Calculated properties

Compound	Symmetry	Functional	Volume per atom [Å³/atom]	experimental value
CuLuO3	No. 62	r²SCAN	10.8	-
AgTi4C3	No. 194	r²SCAN	12.2	-
TiPd4Zn3	I4/mmm	r²SCAN	14.3	-
TiMg15Si8O32	No. 166	r²SCAN0	9.3	-
Pd2Ca5Sb	No. 140	r²SCAN	27.9	-
ScMgIr2	P4/mmm	r²SCAN	15.6	-
Y4C3	No. 220	r²SCAN	17.5	-
MgCdTeSe	R3m	HSE06+D3	29.3	-
CdBeSi2P4	No. 82	r²SCAN	18.9	-
ZnInGaTe4	I-4	HSE06+D3	30.3	-
CuTiZr	No. 107	r²SCAN	17.2	-
LaCuOSe (lanthanum copper oxyselenide)	No. 129	HSE	18.2	volume 18.19 Å³/atom (diffraction)